According to r2SCAN+rVV10, BN (P-6m2) (+1.5% uniaxial strain along [0001]) (remark: doubtful) has a lattice parameter c of 6.604 Å. Experimentally, unstrained BN (α, hexagonal, P-6m2) has a = 2.504, c = 6.661 Å.
At the PET-OMAD-S (machine-learned potential) level, zinc-blende Si₀.₅Ge₀.₅ (at 4.5 GPa) shows a B0 of 97 GPa.
At the PET-OMat-S+D3(BJ) (machine-learned potential) level, γ-InSe (R3m, rhombohedral) (+3.38% shear strain between [1-100] and [11-20]) shows a strain energy Es of 2.126 meV/atom and a shear component of the stress tensor of 0.708 GPa.
According to PBEsol, cubic Cu₂Mo (Fd3̄m, cubic) (remark: doubtful: two programs disagree under PBEsol) has a direction-averaged ρλ of 9.137 10⁻¹⁶ Ω m².
At the PBEsol level, hexagonal WSi₂ (+2% biaxial strain in the (10-10) plane) (remark: without LO-TO splitting) shows a highest Γ-point phonon frequency of 410 cm-1. In the lab, WSi2 (I4/mmm) shows a highest zone-centre phonon of 450 cm⁻¹ (film, Raman scattering).
According to HSE06, trigonal Be₂LiNaSb₂ (P3̄m1, trigonal) has a calculated minimum direct band gap of 2.148 eV.
According to HSE06, ZrVInC (P-3m1) has a calculated energy band gap of 0.0 eV.
According to PBEsol, rhombohedral ordered Mg₀.₅Zn₀.₅Se (R3m, rhombohedral) (+3% biaxial strain in the (0001) plane, other dimensions held) has a strain energy Es of 15.81 meV/atom and an average of the two in-plane principal stresses (tension taken as positive) of 3.369 GPa.
According to BLYP, rhombohedral CsBa₂NaCl₆ (R3, rhombohedral) (remark: doubtful) has a mh* (harmonic average over directions) of 5.234 m₀.
According to r2SCAN+D4+SOC, Hg5Cu (P4/mmm) has a DOS near EF (about ±0.2 eV) of 0.318 states/eV per atom.
At the GAM level, L12 TiNi3 (Pm-3m) shows a DOS near EF (about ±0.2 eV) of 0.611 states/eV per atom, a Fermi velocity averaged over the Fermi surface of 1.704 10⁵ m/s, a GH of 98.50 GPa, an aggregate Young's modulus Y (VRH) of 245.8 GPa, an elastic constant C11 of 246.7 GPa and an elastic constant C12 of 120.2 GPa.
At the PBEsol level, tetragonal VWTa₄ (P4/mmm, tetragonal) shows an elastic constant C33 of 318.6 GPa, an elastic constant C44 of 61.17 GPa, a direction-averaged Drude plasma frequency of 6.818 eV, an intraband plasma frequency ωp (E ∥ ab) of 7.414 eV, a c-axis Drude plasma frequency of 5.432 eV and a direction-averaged ρλ of 5.693 10⁻¹⁶ Ω m².
At the PET-MAD-S 1.6+D3(BJ) (machine-learned potential) level, monoclinic C₂HgN₂Te₂ (P2₁/c, monoclinic) (remark: doubtful: it relaxed to a cell whose proportions differ from the given one's by over 8%) shows a B0 of 14 GPa.
At the SevenNet-0 (machine-learned potential) level, cubic Au₅Sc (F4̄3m, cubic) (on the lattice of YAu5) shows a frequency of the lowest Γ-point optical mode (negative values denote imaginary frequencies) of -58.06 cm-1.
At the HSE06 level, tetragonal Zn₂Pt₃Ta (P4/mmm, tetragonal) shows a B0 of 201 GPa.
At the WC level, tetragonal InPdAu₂ (I4̄m2, tetragonal) shows a DOS near EF (about ±0.2 eV) of 0.388 states/eV per atom.